Calculated properties

Ni3Pb2S2 (nickel lead sulfide) (R-3m, No. 166), -1.5% biaxial strain in the (0001) plane
functional: SCAN
volume: 17.3 Å³ per atom
experiment: unstrained Ni3Pb2S2 (R-3m): volume = 17.51 Å³/atom (diffraction)

B2 TaRu (Pm-3m, No. 221)
functional: AM05
density of states within about 0.2 eV of the Fermi level: 1.470 states/eV per atom
mean Fermi velocity: 3.344 10⁵ m/s

HfZrTi2O8 (hafnium zirconium titanium oxide) (Imm2, No. 44)
functional: PBEsol
longest distance from Hf to its first shell of neighbours: 2.085 Å

CuVP2S6 (C2, No. 5)
functional: rev-vdW-DF2
density: 3.244 g/cm³
mean distance to the nearest neighbour: 2.129 Å
lattice constant a: 5.898 Å
lattice constant b: 10.26 Å
lattice constant c: 6.543 Å
β of the conventional cell: 107.5 °
experiment: a = 5.95, b = 10.313, c = 6.699 Å (single crystal, 293 K, single-crystal X-ray diffraction, on the paper's own axes)

MoS2 (molybdenum sulfide), nanosheet, on the lattice of MoSe2
functional: HSE06
calculated smallest direct gap: 1.804 eV

B3N2As (P-6m2, No. 187)
functional: GFN1-xTB (tight binding)
calculated band gap: 0.00 eV

MgCd2SnO4 (magnesium cadmium tin oxide) (Amm2, No. 38), -2% uniaxial strain along [010]
functional: PBE+D3(BJ)
volume: 14.8 Å³ per atom

Cu4Al3 (C2/m), +1% biaxial strain in the (001) plane
functional: EAM (force field)
volume: 12.9 Å³ per atom

TiMoS2Se2 (P3m1, No. 156), +1.5% uniaxial strain along [11-20]
functional: LDA
volume: 18.8 Å³ per atom

cubic perovskite LiBaF3
functional: PBE+D3
bulk modulus: 71 GPa
experiment: bulk modulus = 75.9 GPa (powder, equation of state from high-pressure diffraction)

ScSbO4 (I41/amd)
functional: MACE-MPA-0 (machine-learned potential)
formation energy: -2.26 eV per atom

IrAg3N (Pm-3m)
functional: LDA
remark: doubtful
largest spin moment on one atom: 0.000 μB